Calculated properties

MnFe6 [C2/m, No. 12]
functional: MACE-MPA-0 (machine-learned potential)
shear modulus (Hill average): 66.28 GPa
Young's modulus (Hill average): 151.7 GPa
Poisson's ratio (Hill average): 0.144
longitudinal speed of sound in a polycrystal: 4.310 km/s
transverse speed of sound in a polycrystal: 2.779 km/s
elastic Debye temperature: 411.1 K

Hf2Ti2NbN5 [R3m, No. 160]
functional: PET-OMat-S (machine-learned potential)
shear modulus (Hill average): 138.7 GPa
Young's modulus (Hill average): 352.8 GPa
elastic constant C11: 423.1 GPa
elastic constant C12: 152.4 GPa
elastic constant C13: 190.0 GPa
elastic constant C33: 407.0 GPa

RuMnO4 [Cmmm, No. 65]
functional: MACE-MPA-0 (machine-learned potential)
shear modulus (Hill average): 36.07 GPa
Young's modulus (Hill average): 97.03 GPa
Poisson's ratio (Hill average): 0.345
longitudinal speed of sound in a polycrystal: 5.237 km/s
transverse speed of sound in a polycrystal: 2.548 km/s
elastic Debye temperature: 383.7 K

Na2TaNbO6 [R3, No. 146]
functional: MACE-MPA-0 (machine-learned potential)
shear modulus (Hill average): 57.70 GPa
Young's modulus (Hill average): 147.5 GPa
highest zone-centre vibration of the computed cell: 906.1 cm⁻¹
energy of mixing from NaNbO3 and NaTaO3 in the R3c structure: 0.379 meV/atom
Poisson's ratio (Hill average): 0.278
longitudinal speed of sound in a polycrystal: 5.807 km/s

YNiPt4 [Cmmm]
functional: PET-OMat-S (machine-learned potential)
shear modulus (Hill average): 67.49 GPa
Young's modulus (Hill average): 179.5 GPa
highest zone-centre vibration of the computed cell: 275.8 cm⁻¹
energy of mixing from YNi5 and YPt5 in the P6/mmm structure: -54.79 meV/atom
Poisson's ratio (Hill average): 0.330
longitudinal speed of sound in a polycrystal: 4.239 km/s

tetragonal ZrO2
functional: GGA-PBE
shear modulus (Hill average): 46.97 GPa
Young's modulus (Hill average): 128.6 GPa
elastic constant C11: 335.8 GPa
elastic constant C12: 210.9 GPa
elastic constant C13: 52.17 GPa
elastic constant C33: 248.0 GPa
measured: Young's modulus = 200 GPa (tetragonal (Y-TZP), ceramic, yttria-stabilised); ZrO2 (monoclinic, P21/c): shear modulus = 97 GPa (polycrystal, extrapolated to zero porosity)

BaPbZr2O6 [Pmm2, No. 25]
functional: SevenNet-0 (machine-learned potential)
shear modulus (Hill average): 62.38 GPa
Young's modulus (Hill average): 160.9 GPa
Poisson's ratio (Hill average): 0.290

PbTaSi2C2Ge2 [P2]
functional: PET-MAD-S 1.6 (machine-learned potential)
shear modulus (Hill average): 38.53 GPa
Young's modulus (Hill average): 102.2 GPa
highest zone-centre vibration of the computed cell: 786.7 cm⁻¹
Poisson's ratio (Hill average): 0.327
longitudinal speed of sound in a polycrystal: 4.608 km/s
transverse speed of sound in a polycrystal: 2.339 km/s

zincblende CdTe
functional: PBE+D3(BJ)
shear modulus (Hill average): 12.57 GPa
Young's modulus (Hill average): 34.08 GPa
elastic constant C11: 49.16 GPa
elastic constant C12: 34.57 GPa
elastic constant C44: 18.09 GPa
Poisson's ratio (Hill average): 0.356
measured: shear modulus = 14.2 GPa, Young's modulus = 36.5 GPa (polycrystal, 298 K, hot-pressed), C11 = 53.5 GPa (cubic), C12 = 36.5 GPa (zinc blende), C44 = 19.9 GPa (cubic, single crystal), Poisson's ratio = 0.41 (zincblende)

perovskite RbMnF3 [Pm-3m]
functional: PET-OMat-S+D3(BJ) (machine-learned potential)
remark: not the ground state
shear modulus (Hill average): 30.30 GPa
Young's modulus (Hill average): 78.08 GPa
elastic constant C11: 109.8 GPa
elastic constant C12: 37.33 GPa
elastic constant C44: 26.88 GPa
Poisson's ratio (Hill average): 0.288
measured: shear modulus = 34.1 GPa (perovskite (cubic), 295 K, Hill average from single-crystal constants, ultrasonic pulse), C11 = 117.4 GPa (single crystal, 300 K, sound velocity), C12 = 42.1 GPa (single crystal, 298 K, adiabatic), C44 = 31.9 GPa (single crystal, 298 K, adiabatic), Poisson's ratio = 0.283 (perovskite (cubic), 295 K, Hill average from single-crystal constants, ultrasonic pulse)

MgZnBi4O12 [Pm, No. 6]
functional: GGA-PBEsol
shear modulus (Hill average): 48.89 GPa
Young's modulus (Hill average): 124.5 GPa
highest zone-centre vibration of the computed cell: 632.5 cm⁻¹
energy of mixing from MgBi2O6 and ZnBi2O6 in the Pmn21 structure: 0.116 meV/atom
Poisson's ratio (Hill average): 0.273
longitudinal speed of sound in a polycrystal: 4.501 km/s

Al4SbAs3 [P-43m, No. 215]
functional: LDA
shear modulus (Hill average): 39.56 GPa
Young's modulus (Hill average): 99.60 GPa
elastic constant C11: 105.2 GPa
elastic constant C12: 50.64 GPa
elastic constant C44: 50.74 GPa
Poisson's ratio (Hill average): 0.259

Hg4SeTe2S [Pm, No. 6]
functional: Stillinger-Weber (force field)
shear modulus (Hill average): 16.94 GPa
Young's modulus (Hill average): 45.61 GPa
highest zone-centre vibration of the computed cell: 328.2 cm⁻¹
energy of mixing from Hg4SeTe3 and Hg4SeS3 in the Pmm2 structure: 9.970 meV/atom
Poisson's ratio (Hill average): 0.346
longitudinal speed of sound in a polycrystal: 2.982 km/s

AlB3N2P2 [Cm, No. 8]
functional: PET-OMAD-S+D3(BJ) (machine-learned potential)
shear modulus (Hill average): 34.49 GPa
Young's modulus (Hill average): 88.39 GPa

La2Cl3Br3 [Pm]
functional: GGA-PBEsol
shear modulus (Hill average): 17.63 GPa
Young's modulus (Hill average): 45.01 GPa

TaMoC2 [P-6m2, No. 187]
functional: PET-MAD-S 1.6 (machine-learned potential)
shear modulus (Hill average): 161.9 GPa
Young's modulus (Hill average): 400.1 GPa
elastic constant C11: 490.5 GPa
elastic constant C12: 127.2 GPa
elastic constant C13: 112.3 GPa
elastic constant C33: 588.6 GPa

Ga4As3P [P-43m, No. 215]
functional: MACE-MPA-0 (machine-learned potential)
shear modulus (Hill average): 38.44 GPa
Young's modulus (Hill average): 97.71 GPa
energy of mixing from GaAs and GaP in the F-43m structure: 2.563 meV/atom
Poisson's ratio (Hill average): 0.271
Vickers hardness (empirical estimate): 5.804 GPa
longitudinal speed of sound in a polycrystal: 5.024 km/s

Hg3Mg3Se4S2 [Cm]
functional: MACE-MPA-0 (machine-learned potential)
shear modulus (Hill average): 15.25 GPa
Young's modulus (Hill average): 41.16 GPa
highest zone-centre vibration of the computed cell: 294.9 cm⁻¹
energy of mixing from HgMgS2 and HgMgSe2 in the P3m1 structure: 0.559 meV/atom

B6P4SbAs [C222, No. 21]
functional: MACE-MPA-0 (machine-learned potential)
shear modulus (Hill average): 71.76 GPa
Young's modulus (Hill average): 187.0 GPa
highest zone-centre vibration of the computed cell: 550.4 cm⁻¹
energy of mixing from B3P2As and B3P2Sb in the I-4m2 structure: 23.76 meV/atom
Poisson's ratio (Hill average): 0.303
Vickers hardness (empirical estimate): 10.84 GPa

LiH [Fm-3m]
functional: PBEsol+D3(BJ)
shear modulus (Hill average): 52.15 GPa
Young's modulus (Hill average): 110.2 GPa
elastic constant C11: 110.1 GPa
elastic constant C12: 7.05 GPa
elastic constant C44: 52.57 GPa
measured: shear modulus = 35 GPa (polycrystal, 298 K, 7Li isotope, ultrasound), Young's modulus = 77.6 GPa (powder, ultrasonic pulse-echo), C11 = 67.5 GPa (NaCl type, single crystal, 298 K, 7Li isotope, ultrasonic), C12 = 14.93 GPa (B1, single crystal, 298 K), C44 = 42.4 GPa (single crystal, ultrasonic sound velocity)

Ti2AgCu [P4mm]
functional: PET-OMAD-S (machine-learned potential)
shear modulus (Hill average): 56.58 GPa
Young's modulus (Hill average): 147.9 GPa
elastic constant C11: 167.6 GPa
elastic constant C12: 123.4 GPa
elastic constant C13: 99.20 GPa
elastic constant C33: 172.6 GPa

MgGeN2 [P3m1, No. 156]
functional: GGA-PBEsol
shear modulus (Hill average): 70.94 GPa
Young's modulus (Hill average): 182.1 GPa
elastic constant C11: 254.1 GPa
elastic constant C12: 99.90 GPa
elastic constant C13: 69.88 GPa
elastic constant C33: 275.2 GPa

Cu2InGaO4 [P-3m1, No. 164]
functional: GGA-PBE
shear modulus (Hill average): 41.63 GPa
Young's modulus (Hill average): 112.9 GPa
elastic constant C11: 171.6 GPa
elastic constant C12: 78.19 GPa
elastic constant C13: 94.98 GPa

CoNi2Cu3 [Pmmm, No. 47]
functional: EAM (force field)
shear modulus (Hill average): 66.44 GPa
Young's modulus (Hill average): 171.4 GPa
Poisson's ratio (Hill average): 0.289
longitudinal speed of sound in a polycrystal: 5.020 km/s
transverse speed of sound in a polycrystal: 2.732 km/s
elastic Debye temperature: 403.0 K